Compound & Symmetry & System & Theory & Remark & Result & experimental value \\
\hline
GdZn2RuN16H32Cl8 & P2/m & - & r²SCAN+rVV10 & - & cell volume per atom 9.6 Å³/atom & - \\
B$_{6}$V$_{5}$(001) slab & I4$_{1}$/amd & - & r²SCAN & - & surface energy 3.91 J m-2 & - \\
AgCd2AlTe4 & I-42m & - & r²SCAN+rVV10 & - & shear modulus 15 GPa; tensile modulus 41 GPa & - \\
O$_{4}$RuTa & P-42$_{1}$m & - & r²SCAN & - & ΔH$_{f}$ -2.23 eV per atom & - \\
AlCo$_{2}$Nd & R-3m & - & r²SCAN & - & crystal density 7.23 g cm⁻³; formation energy ΔE$_{cp}$ relative to the most competing phases 110 meV atom⁻¹; DOS at E$_{F}$ 0.67 per eV per atom & - \\
AlNiO$_{4}$Sc(110) slab & P4$_{1}$22 & - & r²SCAN+U & - & surface energy 1.67 J m-2 & - \\
F$_{48}$Mg$_{8}$PbSi$_{7}$(101) slab & P1 & - & r²SCAN & - & surface energy 0.36 J m-2 & - \\
MnO$_{6}$WY & Pna2$_{1}$ & - & r²SCAN & - & crystal density 6.78 g cm⁻³; formation energy ΔE$_{cp}$ relative to the most competing phases 6 meV atom⁻¹; cohesive energy of the solid 6.37 eV per atom & - \\
PrNiSn3(010) surface & Cmmm & - & RPBE & - & H adsorption energy (RPBE) -0.04 eV; RPBE adsorption energy of CH$_{3}$ 0.52 eV; RPBE adsorption energy of H relative to that of CH$_{3}$ -0.56 eV & - \\
Ni4Zn2Si6H & Cmm2 & no spin & r²SCAN & - & ΔH$_{f}$ -0.21 eV per atom & - \\
Ac$_{2}$O$_{7}$Pb$_{2}$(211) slab & Fd-3m & - & r²SCAN+rVV10 & may be polar & surface energy 1.59 J m-2 & - \\
bismuth monoselenide & R-3m & - & r²SCAN+D4 & - & crystal density 8.22 g cm⁻³; formation energy ΔE$_{cp}$ relative to the most competing phases 145 meV atom⁻¹; DOS at E$_{F}$ 0.64 per eV per atom & BiSe (nevskite, P-3m1): density 8.31 g/cm³ \\
silver hexafluorotantalate & P4$_{2}$/mcm & - & r²SCAN & - & ΔH$_{f}$ -2.97 eV per atom & - \\
Li4MgSiTe4I2 & C222 & - & r²SCAN+rVV10 & - & shear modulus 9 GPa; tensile modulus 25 GPa & - \\
Al$_{2}$CS & C222 & - & r²SCAN & - & shear modulus 75 GPa; tensile modulus 186 GPa & - \\
DyPt3Si2(10-1) surface & C2/m & - & r²SCAN & - & E$_{vac}$ − E$_{F}$ 4.62 eV & - \\
SrSc2Te4 & Pnma & - & r²SCAN+rVV10 & - & net spin moment 0.00 μB/atom & - \\
hawleyite (cadmium monosulfide) & - & start: HSE06 & G0W0@HSE06 (with r²SCAN's spin-orbit coupling added) & - & min. E$_{g}$^dir (G0W0+SOC, HSE06 start) 2.61 eV; minimum direct gap minus fundamental gap (G0W0 on HSE06, with spin-orbit coupling) 0.00 eV & - \\
ZrGaSi & Cmcm & - & r²SCAN & - & crystal density 6.04 g cm⁻³; formation energy ΔE$_{cp}$ relative to the most competing phases 61 meV atom⁻¹; cohesive energy of the solid 5.00 eV per atom; DOS at E$_{F}$ 0.30 per eV per atom & - \\
B$_{2}$Ni$_{9}$Si & Pnma & - & r²SCAN & - & shear modulus 72 GPa; tensile modulus 195 GPa & - \\
diiron trioxide & C2/m & - & r²SCAN+U & - & shear modulus 61 GPa; tensile modulus 162 GPa & Fe2O3 (R-3c): Young's modulus 228 GPa (298 K); Fe2O3 (hematite, R-3c): shear modulus 91 GPa (298 K, isotropic average) \\
ReW$_{3}$ & Cmmm & - & r²SCAN & - & shear modulus 159 GPa; tensile modulus 411 GPa & - \\
Ir$_{4}$O$_{18}$PbSr$_{5}$ & P1 & - & r²SCAN & - & net spin moment 0.00 μB/atom & - \\
CsNb$_{4}$S$_{4}$Ta$_{26}$ & I4/mmm & - & r²SCAN & - & crystal density 13.15 g cm⁻³; formation energy ΔE$_{cp}$ relative to the most competing phases 9 meV atom⁻¹; cohesive energy of the solid 7.30 eV per atom; DOS at E$_{F}$ 0.87 per eV per atom & - \\